Computed values

We ran PBE on Ge2HfSi2Ti3 in Pmmm, No. 47 and found that its formation energy per atom is -0.5 eV per atom.

We ran PET-OMat-S (machine-learned potential) on intermetallic Ag3Cd in P63/mmc, No. 194 (+1% uniaxial strain parallel to [11-20]) and found that its strain energy is 0.318 meV/atom and its uniaxial stress σ (positive in tension) is 0.490 GPa.

We ran rSCAN on dhcp Al (pressure: 1.5 GPa) and found that its theoretical bandgap energy is 0.0 eV. Experimentally, Al (phase not stated) at ambient pressure has a band gap of 0 eV (a metal, no gap).

When CSi3O8 in C2 is calculated with PBE (remark: doubtful: it includes the strain energy of another functional's geometry), the formation energy per atom is -2.2 eV per atom.

We ran PBEsol on paraelectric LiNbO3 (biaxially strained by -3% in the (0001) plane) and found that its strain energy is 19.00 meV/atom and its mean biaxial stress (tension positive) is -9.609 GPa.

When strontium hafnium zirconium oxide (Sr2HfZrO6) in I4/m, No. 87 (biaxially strained by +1.6% in the (001) plane, cell otherwise fixed) is calculated with LDA, the effective mass of electrons is 0.62 m₀.

When Ge2O10Si3 in C2, No. 5 is calculated with PBE (remark: doubtful: it relaxed to a cell whose proportions differ from the given one's by over 8%), the effective mass of electrons is 0.66 m₀.

When beryllium chloride (BeCl2) in P-3m1, No. 164 is calculated with PET-OMAD-S+D3(BJ) (machine-learned potential), the mean atomic volume is 17 Å^3/atom. Experiment gives BeCl2 (Ibam) a volume of 22.58 Å³/atom (diffraction).

We ran PBE on cadmium mercury sulfide (Cd2HgS3) in Imm2, No. 44 (biaxially strained by -1.5% in the (001) plane) and found that its theoretical bandgap energy is 0.6 eV.

We ran PBEsol on bismuth ruthenium oxide (BiRuO3) in R3c, No. 161 (biaxially strained by -1.5% in the (0001) plane) and found that its out-of-plane strain ε_⊥ for the (0001) orientation is 1.873 %.

When intermetallic IrAgCuIn in Pmmm, No. 47 (biaxially strained by -2.25% in the (001) plane) is calculated with vdW-DF-C09, the density of states within about 0.2 eV of the Fermi energy is 0.263 states/eV per atom, the mean Fermi speed is 6.969 10⁵ m/s, the strain energy is 13.54 meV/atom and the mean biaxial stress (tension positive) is -6.592 GPa.

We ran r2SCAN on Ge2SiSn in P-4m2, No. 115 (biaxially strained by -1% in the (001) plane) and found that its mean atomic volume is 24 Å^3/atom.